Formula; Space group; Case; Functional; Remark; Result; measured
Fe6Pt2PdNi; P4mm; Ru substituting for Fe (site 1 of 6), 16.7% Ru; HSEsol; -; "density of states within about 0.4 eV of the Fermi energy 0.371 states/eV per atom; spin polarisation near the Fermi level -18.66 %; total spin magnetic moment of the cell 17.71 Bohr magnetons; largest local magnetic moment (spin contribution) 3.486 Bohr magnetons"; -
Pd₆Cu₅Ge; Cmmm; (010) face, slab thickness = 18.9 Å; r²SCAN+D3(BJ)-ATM; doubtful: it includes the strain energy of another functional's geometry; E_surf 1.86 J/m^2; -
potassium hexafluoronickelate(IV); Fm3̄m; (110) face, slab thickness = 11.4 Å; r²SCAN+rVV10; -; E_surf 0.34 J/m^2; -
BaLa₈Ir₄; P1̄; neutral interstitial N, 26 atoms per supercell, pure elements as reference; PBEsol; -; formation energy -1.61 eV; -
ordered TaMoS₁.₅Se₂.₅; P3m1; neutral S antisite on the Se site (site 1 of 5), 48 atoms per supercell, pure elements as reference; HSE06; doubtful: it includes the strain energy of another functional's geometry; formation energy -0.25 eV; -
Y₆LaSbO₁₂; R3̄; -; LAK; -; electron effective mass 1.29 m_0; -
NbW; Cmmm; (010) face, slab thickness = 6.8 Å; PBEsol; -; E_surf 3.05 J/m^2; -
Ti4SiCN; Cmc21; -; HSEsol; -; average volume per atom 11.9 A^3/atom; -
YMnPdSi₂; I4̄m2; (100) face, slab thickness = 8.0 Å; optPBE-vdW; -; "density of states within about 0.2 eV of the Fermi energy 0.769 states/eV per atom; spin polarisation near the Fermi level -17.62 %; largest local magnetic moment (spin contribution) 3.343 Bohr magnetons"; -
ordered GeS₀.₅Se₀.₂₅Te₀.₂₅; P2₁/m; (010) face, slab thickness = 3.9 Å; HSE06; -; theoretical lowest direct band-gap energy E_dir 1.526 eV; -
ordered InP₀.₇₅Sb₀.₂₅; Pmm2; Pb replacing In (next to 2 P and 2 Sb), site fraction 1/16; SevenNet-l3i5 (machine-learned potential); -; substitutional energy 0.71 eV; -
MnPd₄Ni₄; I4/mmm; -; HSE06; -; theoretical bandgap energy 0.00 eV; -
Ag₂SnSe₃; Fdd2; neutral Ag vacancy (site 2 of 3), 24-site supercell; HSE06; -; "theoretical largest gap near EF 0.523 eV; theoretical HOMO-LUMO gap 0.000 eV"; undoped Ag2SnSe3 (phase not stated): band gap 0.81 eV (293 K, photoelectric gap, photoconductivity)
LaNiGeN; P4/nmm; neutral La vacancy, 32 atoms per supercell, pure elements as reference; r²SCAN+rVV10; -; formation energy 5.24 eV; -
Cu3Nb2O8; P-1; -; HSE06; not the ground state; largest local magnetic moment (spin contribution) 0.761 Bohr magnetons; ordered moment 0.69 μB (triclinic, polar helicoidal magnetic phase, powder, for Cu, 1.6 K)
triuranium octaoxide; Cmmm; -; HSE12; -; largest local magnetic moment (spin contribution) 0.844 Bohr magnetons; -
CaMn4Al8; I4/mmm; neutral Mn vacancy, 26-atom cell, from the pure elements; MACE-MPA-0 (machine-learned potential); -; formation energy 1.41 eV; -
MgNi₅; -; (010) slab, approximately 11 Å thick, with Pd on the outermost Ni sites; PBEsol; -; vacuum work function 5.05 eV; -
CoVO₄; C2/m; (100) face, slab thickness = 16.6 Å; r²SCAN; -; EA 7.27 eV; -
Sn₃AsTe₂; -; (110) slab, approximately 12 Å thick, indexed in the unit cell of the ordered structure; HSE06; -; theoretical bandgap energy 0.00 eV; -
HfSnS₄; P3̄m1; neutral Hf vacancy, 36-site supercell; MS1; -; "theoretical largest gap near EF 1.163 eV; theoretical HOMO-LUMO gap 1.163 eV"; -
B1 hafnium nitride; -; Li replacing Hf, x_Li = 25%; HSE06; -; density of states within about 0.4 eV of the Fermi energy 0.091 states/eV per atom; -
ordered Cd₀.₆Zn₀.₄Se₀.₄Te₀.₆; Cm; In replacing Cd (next to 4 Se), site fraction 1/9; r²SCAN; -; "a-axis length 7.633 angstrom; unit-cell edge length b 4.407 angstrom; cell parameter along the c axis 18.21 angstrom; ⟨d⟩ from the doped site to its 4 NNs 2.762 angstrom; ΔV/V (per-atom volumes) 1.299 %"; -
Sb₂SnTe₅; P1; -; HSE06+D3; -; theoretical bandgap energy 1.15 eV; -